{"compound": "monoclinic V3S5Se", "space_group": "#8", "method": "rVV10", "bulk modulus K [GPa]": 49}
{"compound": "hexagonal ordered V2Si0.5Sn0.5C", "space_group": "#187", "method": "PET-MAD-S 1.6 (machine-learned potential)", "bulk modulus K [GPa]": 172}
{"compound": "rhombohedral Sc2Zn3Ge", "space_group": "#166", "method": "HSE06", "bulk modulus K [GPa]": 82}
{"compound": "MgY2Zn", "space_group": "Fm-3m", "method": "HISS", "bulk modulus K [GPa]": 52}
{"compound": "tetragonal ordered Cd0.25Hg0.25Zn0.5S", "space_group": "#121", "method": "PBEsol", "bulk modulus K [GPa]": 69}
{"compound": "orthorhombic digallium trisulfide (Ga2S3)", "space_group": "#44", "method": "PBEsol", "bulk modulus K [GPa]": 36, "experimental value": "Ga2S3 (Cc): bulk modulus 47 GPa (powder, high-pressure X-ray diffraction)"}
{"compound": "orthorhombic ordered Mg0.4Zn0.6S0.8Se0.2", "space_group": "#44", "method": "PBEsol", "bulk modulus K [GPa]": 67}
{"compound": "tetragonal CsCaAs", "space_group": "#129", "method": "PBEsol", "bulk modulus K [GPa]": 22}
{"compound": "trigonal K3Ta2AsO9", "space_group": "#164", "method": "MACE-MPA-0 (machine-learned potential)", "bulk modulus K [GPa]": 166}
{"compound": "triclinic ordered BaAl0.5Ga1.5O4", "space_group": "#1", "method": "PBEsol", "bulk modulus K [GPa]": 76}
{"compound": "Ag2Ge2Si2As5P", "space_group": "P1", "method": "SevenNet-0 (machine-learned potential)", "remark": "doubtful: it relaxed to a cell whose proportions differ from the given one's by over 8%", "bulk modulus K [GPa]": 57}
{"compound": "TiCoGe", "space_group": "P63/mmc", "method": "PBEsol", "bulk modulus K [GPa]": 183}
{"compound": "trigonal LiTlRuH6", "space_group": "#149", "method": "PET-OMat-S (machine-learned potential)", "bulk modulus K [GPa]": 35}
{"compound": "cubic CoMn7", "space_group": "#225", "method": "PBEsol", "bulk modulus K [GPa]": 259}
{"compound": "Zr5Co4Cu", "space_group": "P4/mmm", "method": "PET-OMat-S (machine-learned potential)", "bulk modulus K [GPa]": 127}
{"compound": "CaScB4", "space_group": "P6/mmm", "method": "HSE06", "bulk modulus K [GPa]": 159}
{"compound": "tetragonal W2Pt", "space_group": "#140", "method": "PBEsol", "bulk modulus K [GPa]": 303}
{"compound": "Ag2ZnAsS4", "space_group": "I-42m", "method": "PBEsol", "bulk modulus K [GPa]": 67}
{"compound": "rhombohedral MgCrBr6", "space_group": "#148", "method": "r2SCAN", "bulk modulus K [GPa]": 31}
{"compound": "tetragonal CuInI4", "space_group": "#82", "method": "PBEsol", "bulk modulus K [GPa]": 9}
{"compound": "tetragonal NbNi2Si2", "space_group": "#139", "method": "HSE06", "bulk modulus K [GPa]": 212}
{"compound": "monoclinic Be3Cd2STe4", "space_group": "#8", "method": "MACE-MPA-0 (machine-learned potential)", "bulk modulus K [GPa]": 49}
{"compound": "Al7As2Sb5", "space_group": "R3m", "method": "PBEsol", "bulk modulus K [GPa]": 57}
{"compound": "tetragonal NbCu3", "space_group": "#129", "method": "PBEsol", "bulk modulus K [GPa]": 169}
{"compound": "ZnSiO3", "space_group": "P-1", "method": "MACE-MPA-0 (machine-learned potential)", "bulk modulus K [GPa]": 70, "experimental value": "ZnSiO3 (ilmenite): bulk modulus 216 GPa (K' assumed 4, static compression XRD)"}
{"compound": "LiTaIrAl", "space_group": "F-43m", "method": "PET-OMat-S (machine-learned potential)", "bulk modulus K [GPa]": 178}
{"compound": "In2S2Se", "space_group": "I41md", "method": "PBEsol", "bulk modulus K [GPa]": 18}
{"compound": "Ag7In", "space_group": "Fm-3m", "method": "PBEsol", "bulk modulus K [GPa]": 113}
{"compound": "trigonal Ba2SrTi3O9", "space_group": "#156", "method": "PBEsol", "bulk modulus K [GPa]": 133}
{"compound": "cubic ScMnFe4", "space_group": "#216", "method": "PBEsol", "bulk modulus K [GPa]": 174}
{"compound": "monoclinic ordered Zr1.5Ti0.5PTe2", "space_group": "#6", "method": "rVV10", "bulk modulus K [GPa]": 46}
{"compound": "monoclinic Zr2TiPdSi4", "space_group": "#6", "method": "PET-OMat-S (machine-learned potential)", "bulk modulus K [GPa]": 136}